Ag2BePbS4 (space group I-4, tetragonal) by rSCAN => calculated electronic band gap 0.4 eV
PtSe (space group R3m) by hybrid DFT (HSE06) => ΔHf -0.2 eV per atom
AlMg3Y3Zn2 (space group P-62m, hexagonal) by DFT (PBEsol) => bulk modulus K 59 GPa
RuW3 (space group Pm-3m, cubic) by hybrid DFT (HSE06) => near-Fermi-level density of states (DOS, window half-width ≈ 0.2 eV) 0.833 states/eV per atom, ⟨vF⟩ 6.306 10⁵ m/s
ZnHg3Se4 (space group I-42m), on the lattice of CdHg3Se4 by r2SCANh+SOC (remark: doubtful: the k-mesh, or the interpolation on it, may be too coarse) => calculated minimum direct band gap 0.212 eV
S2SeY2 (space group C2/m, monoclinic) by DFT (r2SCAN) => volume 27 A^3/atom
CaF6Fe (space group R-3, rhombohedral) by DFT (PBEsol) (remark: doubtful: two programs disagree under PBEsol) => volume 15 A^3/atom
A15 PtV3, under biaxial strain of +2.4% in the (001) plane, other dimensions fixed by hybrid DFT (HSE06) => calculated electronic band gap 0.0 eV [measured: unstrained PtV3 (Pm-3n): band gap 0 eV (a metal, no gap)]
Ca2Te3Zn (space group P-3m1, trigonal) by DFT-LDA => me* 0.33 m_0
Al2W5 (space group R-3m, rhombohedral) by DFT (r2SCAN) (remark: without LO-TO splitting) => highest Γ-point phonon frequency 324 cm-1
O3SZn4 (space group I-42m, tetragonal), pressurized to 4 GPa by DFT (PBEsol) => volume 13 A^3/atom
MgLu2SnO6 (space group R-3) by hybrid DFT (HSE06) (remark: doubtful) => directionally averaged hole effective mass (harmonic mean) 1.787 m_0
SrCaO2 (space group R-3m) by DFT (r2SCAN) => Debye temperature from elastic constants 528.4 K
alpha-oxygen (space group C2/m, monoclinic) by Hartree-Fock => maximum atom-resolved spin moment 0.735 μ_B
AgAl2NaS4 (space group I-4, tetragonal) by DFT (PBEsol) (remark: without LO-TO splitting) => highest Γ-point phonon frequency 439 cm-1
CdHg2S3 (space group Imm2) by DFT-LDA (remark: doubtful: it includes the strain energy of another functional's geometry) => ΔHf -0.4 eV per atom